At the HSE level, HgGa₄P₄Se in No. 160 shows a computed E_gap of 1.6 eV. At the band alignment in G0W0 (on r2SCAN's bands) level, the (001) surface of AgGa₃As₂Te₂ in No. 115 shows a G₀W₀ ionisation potential (IP) of 4.95 eV and a G0W0 electron affinity of the most stable surface of 4.18 eV. According to r²SCAN, MgZr₆Sn in No. 187 has a density ρ of 6.39 g/cc, an energy above the convex hull of competing phases of 23 meV/atom, a cohesive energy of the solid of 5.08 eV/atom and a total density of states (TDOS) at E_F of 0.44 per eV per atom. According to r²SCAN, HoSc₂Fe₉ in No. 166 has a bulk modulus B of 118 GPa. According to the RPA on formation and cohesion (on r2SCAN's orbitals), D022 TiAl₃ in No. 139 has a RPA cohesive energy of 3.97 eV/atom. At the r²SCAN level, a neutral O vacancy (V_O) in Ag₂Zn(CO₃)₂ in No. 148 shows a total magnetic moment change ΔM upon vacancy formation of 0.00 μ_B. At the evGW0 level, chalcopyrite BeGeAs₂ shows a computed E_gap of 1.6 eV. At the r²SCAN level, the (0001) surface of Sc₂Ir₃Al in No. 164 shows a surface energy σ of 2.5 J m⁻². According to r²SCAN, Y₃HfO₆ in No. 11 has a formation energy of -3.6 eV/atom. According to r2SCAN, against HSE06's band edges, N replacing Se (N_Se) in MgBeSe₂ in No. 122 has an acceptor energy level E_A measured from the top of the valence band of 0.76 eV and an energy separation between the deepest defect level and the nearest band edge of 0.76 eV. According to r²SCAN, MnW₂₃N₄₈ in No. 21 has a computed E_gap of 0.0 eV. At the r2SCAN+rVV10 level, the (011) surface of Sb₅Se in No. 44 shows a surface energy σ of 0.4 J m⁻². According to HSE, Ag₂GeS₃ in No. 9 has a computed min. direct gap of 2.16 eV and a computed E_g (with SOC) of 2.03 eV. When Ag2GeS3 (Cmc21) is measured, the smallest direct gap is 2.13 eV (powder, UV-vis diffuse reflectance) and the optical gap is 2.04 eV (extrapolated as for an indirect gap, at an unstated temperature, by diffuse reflectance, on a polycrystalline sample). At the r²SCAN level, A15 Mo₃Ge shows a net magnetization of 0.0 μ_B/atom. At the r2SCAN+rVV10 level, In2GeS in I-42d (remark: no self-trapped carrier was found) shows a self-trapped hole (STH) binding energy of 0.00 eV. At the r²SCAN level, the (331) surface of Na₂O in No. 225 shows a surface energy σ of 0.6 J m⁻².